First-principles data

GGA-PBEsol gives CsCl-type LiAg a volume of 14.9 Å³ per atom. Experiment gives it a volume of 15.90 Å³/atom (diffraction).

PBE0 gives AlBPSb in P3m1, no. 156 (uniaxial ε_[0001] = +2.4%, ε_⊥ = 0) a calculated smallest direct gap of 2.803 eV.

PET-OMAD-S (machine-learned potential) predicts that reidite (ZrSiO4) in I41/a has a volume of 9.8 Å³ per atom. When it is measured, the volume is 10.09 Å³/atom (diffraction).

GFN1-xTB (tight binding) gives rocksalt titanium(IV) carbide a volume of 9.8 Å³ per atom. In experiments on it, the volume is 10.13 Å³/atom (diffraction).

revTPSS predicts that vacancy-ordered double perovskite cesium hexaiodohafnate has a calculated smallest direct gap of 2.293 eV.

WC predicts that Mg2AgAuSb2 in P-4m2, no. 115 has a density of states within about 0.4 eV of the Fermi level of 0.154 states/eV per atom.

GGA-PBEsol gives cadmium(II) telluride (+1.5% equibiaxial strain in (001), other strain components zero) a calculated smallest direct gap of 0.527 eV. In experiments on unstrained CdTe (sphalerite, F-43m), the band gap is 1.5 eV (at Γ).

GW (G₀W₀@PBE) gives MgZnO2 in P3m1, no. 156 a calculated band gap of 3.56 eV. Measurements on MgZnO2 (alloy, P63mc) find a band gap of 4.5 eV (film).

HSE06@PBE predicts that CdZn2Se3 in I-4m2, no. 119 has a calculated band gap of 1.91 eV.

PET-OMAD-S (machine-learned potential) predicts that CsRb2Cl3 in P-3m1, no. 164 has a volume of 30.9 Å³ per atom.

GGA-PBEsol gives W3Re in P42/mmc a resistivity at 300 K of 39.4 μΩ cm.

GGA-PBEsol predicts that WTiC2 in P-4m2, no. 115 (in the WSiC2 lattice) has a density of states within about 0.2 eV of the Fermi level of 0.413 states/eV per atom, a mean Fermi velocity of 5.252 10⁵ m/s, a Drude plasma energy (mean over directions) of 5.250 eV, a Drude plasma energy (in the basal plane) of 5.774 eV, a Drude plasma energy (along c) of 4.000 eV and a resistivity times mean free path, ρλ (mean over directions) of 10.04 10⁻¹⁶ Ω m².